First-principles data

Cu5Co4Ni in P4/mmm by DFT-PBEsol (remark: doubtful) -> density of states within about 0.2 eV of the Fermi level 0.971 states/eV per atom, spin polarisation near the Fermi level -71.08 %
Cu4NH in P-43m, on the lattice of Cu4NF by SevenNet-l3i5 (machine-learned potential) -> lowest optical phonon at the zone centre (negative if imaginary) -73.22 cm⁻¹
TiAl in P$\bar{6}$m2 by optB86b-vdW -> lowest optical phonon at the zone centre (negative if imaginary) 178.8 cm⁻¹
Bi2SbTe3 in P-3m1, -0.8% biaxial strain in the (0001) plane by r2SCAN+rVV10 -> computed band gap 0.0 eV
HfZrCl$_{8}$ in P2, ε$_{biax}$ = +2% in the (100) plane by PBE+D3(BJ) -> energy relative to the unstrained cell 0.343 meV/atom, mean in-plane stress, positive in tension 0.360 GPa
Mg3Co5O8 in Pm by DFT-PBEsol (remark: not the ground state) -> density 4.622 g/cm³, mean distance to the nearest neighbour 1.920 Å, lattice constant a 7.473 Å, lattice constant b 3.180 Å, lattice constant c 7.547 Å, β of the conventional cell 96.84 °
α-CsSnI3 in Pm-3m, -0.8% uniaxial strain along [001] by r2SCAN+SOC (remark: doubtful: the gap is so narrow that the bands may be crossed or inverted) -> computed band gap 0.1 eV
Ba$_{2}$ZrSnO$_{6}$ in P4/mmm by DFT-PBEsol (remark: doubtful: it includes the strain energy of another functional's geometry) -> formation energy -2.9 eV per atom
Sr2TiMoO6 in I4/m by DFT-PBEsol -> lattice constant a 5.543 Å, lattice constant c 7.843 Å, density 5.721 g/cm³, mean distance to the nearest neighbour 2.114 Å
SnSi$_{2}$Ge$_{3}$ in I$\bar{4}$m2 by DFT-PBE -> bulk modulus 62 GPa
hexagonal ZnSe, ε$_{biax}$ = -2% in the (0001) plane by PET-MAD-S 1.6 (machine-learned potential) -> volume 22 Å³ per atom [lab value: unstrained ZnSe (P63mc): volume = 22.39 Å³/atom (diffraction)]
Li$_{2}$HfWO$_{6}$ in R3 by HSE06@PBE -> computed smallest direct gap 4.952 eV
MnCoNi$_{6}$ in P4/mmm, uniaxial strain ∥ [001]: +1% by DFT-PBEsol -> lattice constant a 3.473 Å, lattice constant c 7.073 Å, density 9.071 g/cm³, mean distance to the nearest neighbour 2.451 Å, shortest distance from Co to its first shell of neighbours 2.450 Å, longest distance from Co to its first shell of neighbours 2.456 Å
GeSi7 in R3m by DFT (r2SCAN) -> lowest optical phonon at the zone centre (negative if imaginary) 82.56 cm⁻¹
ZrS2, sheet by DFT-PBEsol (remark: without LO-TO splitting) -> highest zone-center phonon frequency 359 cm⁻¹
CaY in Pm$\bar{3}$m, uniaxial strain ∥ [110]: -2% by PET-MAD-S 1.6 (machine-learned potential) -> lowest optical phonon at the zone centre (negative if imaginary) 171.3 cm⁻¹
Cd2PbGeO6 in R3 by DFT-PBEsol -> density 8.271 g/cm³, mean distance to the nearest neighbour 2.002 Å, lattice constant a 5.493 Å, lattice constant c 13.85 Å, mean distance from the Pb site to its 6 nearest neighbours 2.191 Å
Ba2TiOF6 in Cc, +3% uniaxial strain along [010] by DFT-PBEsol -> volume 15 Å³ per atom [lab value: unstrained Ba2TiOF6 (Cc): volume = 15.49 Å³/atom (diffraction)]
Pd$_{4}$Se$_{3}$S$_{5}$ in R3, ε$_{biax}$ = +0.8% in the (0001) plane by DFT-PBE -> computed band gap 0.0 eV
Ge$_{2}$STe in Cm, uniaxial strain ∥ [010]: -1.5% by DFT-PBEsol -> lattice constant a 7.153 Å, lattice constant b 3.922 Å, lattice constant c 6.825 Å, density 5.587 g/cm³, mean distance to the nearest neighbour 2.595 Å, shortest distance from Ge to its first shell of neighbours 2.513 Å
PbNbO$_{3}$ in Pm$\bar{3}$m, same cell size and shape as CaNbO$_{3}$ by DFT-PBEsol -> mean distance to the nearest neighbour 2.152 Å, mean distance from the Pb site to its 12 nearest neighbours 2.811 Å
HfSn3O8 in Pmmm, +3% biaxial strain in the (010) plane by DFT-PBEsol -> volume 13 Å³ per atom
HfTiSi$_{4}$ in Amm2, uniaxial strain ∥ [100]: -0.75% by PET-OMAD-S (machine-learned potential) -> volume 15 Å³ per atom
2H-WTe$_{2}$, uniaxial strain ∥ [1$\bar{1}$00]: +1.5% by GLLB-SC -> computed band gap 1.2 eV [lab value: WTe2 (Pmn21): band gap = 0.07 eV (nanostructure, 1 layer, micro-focus laser ARPES at 30-40 K)]
MgMnSe$_{2}$ in P$\bar{4}$m2, 0.5 GPa by PBE+U -> net magnetic moment 0.0 μB per atom
Ba$_{2}$Cd$_{2}$BiAsF$_{2}$ in P4mm, ε$_{biax}$ = +0.5% in the (001) plane by DFT (r2SCAN) -> computed smallest direct gap 0.753 eV
Sr2HfTiO6 in Pmm2, +2.4% shear strain between [001] and [010] by DFT-PBEsol -> mean distance to the nearest neighbour 2.087 Å, shortest distance from Sr to its first shell of neighbours 2.662 Å, longest distance from Sr to its first shell of neighbours 3.165 Å
MnS in P4/nmm, 2 GPa by DFT-PBE -> density of states within about 0.2 eV of the Fermi level 0.557 states/eV per atom, mean Fermi velocity 2.814 10⁵ m/s, spin polarisation near the Fermi level -11.97 %, largest spin moment on one atom 1.420 μB [lab value: MnS (α, Fm-3m) at ambient pressure: ordered moment = 5 μB (for Mn, 4.2 K)]
Zr2GeSiO8 in I-4 by RPBE -> computed band gap 4.2 eV
TaTi$_{4}$C$_{5}$ in R$\bar{3}$m, ε$_{biax}$ = +0.75% in the (0001) plane by DFT-PBEsol -> density of states within about 0.2 eV of the Fermi level 0.218 states/eV per atom, energy relative to the unstrained cell 2.052 meV/atom, mean in-plane stress, positive in tension 4.396 GPa
rock-salt MgS in Fm-3m, +5.4% shear strain between [001] and [110] by DFT (r2SCAN) -> mean electron effective mass 0.36 electron masses
HfS$_{3}$ in P2$_{1}$/m, ε$_{biax}$ = +3% in the (001) plane by SevenNet-l3i5+D3(BJ) (machine-learned potential) -> volume 21 Å³ per atom